trigonal Bi2Pb2S3Po2 (P-3m1) / optB88-vdW / formation energy from the elements -0.5 eV atom⁻¹
tetragonal PtRh2Sc3 (P4/mmm) / LDA (remark: doubtful: the k-mesh, or the interpolation on it, may be too coarse) / electronic density of states near the Fermi level (within about 0.2 eV) 0.487 states/eV per atom
3R-niobium disulfide, at 4 GPa / r2SCAN+D3(BJ) / ΔV/V -6.805 %
Mg6GeO8 (Fm-3m), +1.6% biaxial strain in the (001) plane, other dimensions held / mTASK (remark: doubtful) / mh* (harmonic average over directions) 1.456 m_e
rhombohedral Pb4Ni3 (R-3m) / optB88-vdW / electronic density of states near the Fermi level (within about 0.2 eV) 0.540 states/eV per atom
CuAl2S3I (Cm) / HSE03 / calculated smallest direct gap 2.599 eV
rhombohedral Ga3IrNb2 (R-3m) / r²SCAN / theoretical density 10.55 g/cc / mean distance to the closest neighbouring atom 2.660 angstrom / lattice parameter a 5.129 angstrom / cell parameter along the c axis 12.17 angstrom / average of the 16 shortest interatomic distances from the Nb site 3.009 angstrom
BaV2SnO6 (P4/mmm) / r²SCAN / electronic density of states near the Fermi level (within about 0.2 eV) 0.302 states/eV per atom / spin polarisation near the Fermi level 99.76 % / largest atomic spin magnetic moment 1.081 μB
rhombohedral C3H12AlN (R3m), at 2 GPa / optB88-vdW (remark: doubtful) / mh* (harmonic average over directions) 3.168 m_e
delafossite silver aluminate (R-3m), -2.4% uniaxial strain along [1-100] / LDA / calculated Eg 1.5 eV [measured: unstrained AgAlO2 (R-3m): optical gap = 3.6 eV (powder, diffuse reflectance)]
CS2 (Pnma), at 2 GPa / r2SCAN+D3(BJ) (remark: without LO-TO splitting) / highest optical phonon frequency at Γ 1572 cm-1 [measured: CS2 (Cmce) at ambient pressure: highest zone-centre phonon = 1530 cm⁻¹ (ATR infrared)]
trigonal GaB3N3As (P3m1) / GFN1-xTB (tight binding) (remark: without LO-TO splitting) / highest optical phonon frequency at Γ 992 cm-1
orthorhombic CuFe2Ca2 (Immm) / PBEsol (remark: not the ground state; without LO-TO splitting) / highest optical phonon frequency at Γ 247 cm-1
rhombohedral Na2CsAs (R3m) / HSE06 / calculated Eg 0.5 eV
trigonal Bi4As2Se3 (P-3m1), +1.5% uniaxial strain along [1-100] / r2SCAN+D3(BJ) / atomic volume 28 A^3/atom
Co5Al (P4/mmm), on the lattice of Pt5Al / BEEF-vdW / magnetic moment per atom 1.4 μ_B/atom
trigonal Ti3AsO2 (P-3m1) / HISS / atomic volume 12 A^3/atom
monoclinic CuSF (C2/m) / r²SCAN / calculated Eg 0.0 eV
BaAgGa3 (I4mm), +2.25% shear strain between [001] and [100] / r²SCAN / mean distance to the closest neighbouring atom 2.825 angstrom / minimum first-shell coordination distance d_min of Ga 2.663 angstrom / d_max from Ga to its first coordination shell 2.717 angstrom
monoclinic Ru2CuIr2Co2 (Pm) / SevenNet-l3i5 (machine-learned potential) (remark: without LO-TO splitting) / highest optical phonon frequency at Γ 330 cm-1
orthorhombic CuLaBaS2Se (Cmcm), +1.5% biaxial strain in the (100) plane / SevenNet-l3i5 (machine-learned potential) / atomic volume 28 A^3/atom
tetragonal HfTi3CN3 (P4/mmm), +3% uniaxial strain along [110] / r²SCAN / atomic volume 10 A^3/atom
orthorhombic SnLiNO (Pmmn) / WC (remark: doubtful: it includes the strain energy of another functional's geometry) / formation energy from the elements -1.0 eV atom⁻¹
tetragonal SnLa3C2 (I4/mmm) / MACE-MPA-0 (machine-learned potential) / formation energy from the elements -0.1 eV atom⁻¹
tetragonal SnCuPd (P4/nmm) / LDA (remark: doubtful: it includes the strain energy of another functional's geometry) / formation energy from the elements -0.2 eV atom⁻¹
triclinic Al2InSc2N5 (P-1) / HSE06 / calculated Eg 3.0 eV
HfMnCoRh (F-43m), +1% uniaxial strain along [001], other dimensions held / rMS-RPBEl / electronic density of states near the Fermi level (within about 0.2 eV) 0.382 states/eV per atom / average Fermi velocity 4.215 10⁵ m/s / spin polarisation near the Fermi level 60.34 % / largest atomic spin magnetic moment 3.827 μB
hexagonal GaNiO3 (P63/mmc), on the lattice of MnGaO3 / WC / magnetic moment per atom 0.2 μ_B/atom
Mn6Co7 (R-3m), at 4 GPa / SevenNet-l3i5 (machine-learned potential) / atomic volume 11 A^3/atom
rhombohedral GaW2C (R-3m), on the lattice of Nb2GaC / HSE06 / elastic constant C44 -159.4 GPa
Sr2PtAuGa12 (I4/mmm), +1% biaxial strain in the (100) plane / r2SCAN+SOC / calculated Eg 0.0 eV
cubic Mn3Se4 (Fd-3m), on the lattice of Ni3Se4 / PBEsol / elastic constant C44 18.29 GPa / largest atomic spin magnetic moment 3.042 μB / isotropic Poisson ratio (VRH) 0.409 / longitudinal wave speed cL in a polycrystal 4.306 km/s / transverse acoustic velocity vT in polycrystalline form 1.689 km/s / Debye temperature ΘD from the average sound velocity 221.7 K